Calculated properties

In2B2N3P in #156 by LDA -> density of states N(E) averaged over approximately E_F ± 0.2 eV 0.251 states/eV per atom
CoBaF4 in #36, +1% isotropic strain within the (001) plane by LDA -> maximum local spin moment 2.650 μB [measured: unstrained CoBaF4 (Cmc21): ordered moment = 3.4 μB (for Co, 4.7 K)]
chromium difluoride (CrF2) in #14, uniaxial strain ∥ [100]: +2.25% by LAK -> reciprocal of the direction-averaged inverse hole effective mass 5.151 m_0, maximum local spin moment 3.745 μB [measured: unstrained CrF2 (distorted rutile, P21/c): ordered moment = 4 μB (for Cr)]
InMo3Te3 in #176, +3% isotropic strain within the (0001) plane by PET-OMAD-S (machine-learned potential) -> E_strained − E_unstrained 7.745 meV atom⁻¹, average in-plane stress (σ_xx + σ_yy)/2 (tensile > 0) 1.506 GPa
scandium orthoaluminate (ScAlO3) in #155, +1.5% isotropic strain within the (11-20) plane by PBEsol -> mean atomic volume 10 Å3/atom [measured: unstrained ScAlO3 (Pnma): volume = 9.30 Å³/atom (diffraction)]
HgCd2STe2 in #44, +1.6% strain along [001], no Poisson relaxation by PBEsol -> E_strained − E_unstrained 1.124 meV atom⁻¹, longitudinal stress in uniaxial tension (+) or compression (−) 0.865 GPa
PdPt2Fe9 in #123 by PBE -> length of lattice vector a 3.738 Å, lattice parameter c 11.15 Å, ρ 10.65 g/cm³, mean nearest-neighbour (NN) spacing 2.633 Å
Ti2SnPb3O9 in #6 by r2SCAN (remark: doubtful) -> reciprocal of the direction-averaged inverse hole effective mass 0.608 m_0
Ta2NS in Amm2 by PBEsol -> ρ 12.31 g/cm³, mean nearest-neighbour (NN) spacing 2.161 Å, length of lattice vector a 5.935 Å, lattice constant b 9.159 Å, lattice parameter c 6.076 Å
ordered Ta0.5Nb0.5C in #123 by PBEsol -> lowest zone-center optical phonon frequency (negative if imaginary) 181.3 cm⁻¹
zinc tungsten oxide (ZnWO4) in #13, uniaxial strain ∥ [100]: +0.75% by HSE06@PBE -> theoretical direct band gap 4.793 eV
Li2MnF6 in P-3m1, -1% biaxial strain in the (0001) plane by MACE-MPA-0 (machine-learned potential) -> mean atomic volume 11 Å3/atom [measured: unstrained Li2MnF6 (P-3m1): volume = 10.44 Å³/atom (diffraction)]
ordered Hf0.5Ti0.5GeSi in #22 by MACE-MPA-0 (machine-learned potential) -> modulus of rigidity (Hill average) 90.36 GPa, Hill-averaged Young's modulus 222.6 GPa
face-centered cubic gold by PBE -> bulk modulus K 140 GPa [measured: bulk modulus = 173 GPa (fcc)]
BO2N, two-dimensional crystal, +0.5% in-plane uniaxial strain perpendicular to the shortest lattice vector by SevenNet-0 (machine-learned potential) -> lowest zone-center optical phonon frequency (negative if imaginary) -593.3 cm⁻¹
Mo4SeTe7 in P3m1 by rev-vdW-DF2 -> length of lattice vector a 3.518 Å, lattice parameter c 27.96 Å, ρ 7.514 g/cm³, mean nearest-neighbour (NN) spacing 2.708 Å, minimum first-shell distance around Mo 2.578 Å, longest Mo–neighbour distance in the first coordination sphere 2.743 Å
Hf2Ti3C2N3 in #44 by r2SCAN -> density of states N(E) averaged over approximately E_F ± 0.2 eV 0.329 states/eV per atom
ordered Hf0.5Ti0.5I4 in #5 by PBE -> theoretical direct band gap 1.026 eV
Zn2HgCd3Se6 in #156 by vdW-DF-cx (remark: doubtful: the gap is so narrow that the bands may be crossed or inverted) -> theoretical energy band gap 0.1 eV
gallium(II) telluride (GaTe), two-dimensional crystal by LDA -> average electron effective mass 0.27 m_0
Mg2ZnO3 in P-3m1 by MACE-MPA-0 (machine-learned potential) -> mean atomic volume 10 Å3/atom
CdCu3Ge4O8 in #6 by r2SCAN+rVV10 -> theoretical energy band gap 0.0 eV
CaCdO2 in P4/mmm by PBEsol -> mean atomic volume 14 Å3/atom
HgAl2Te4 in I-4, at 2 GPa by optB88-vdW -> mean atomic volume 32 Å3/atom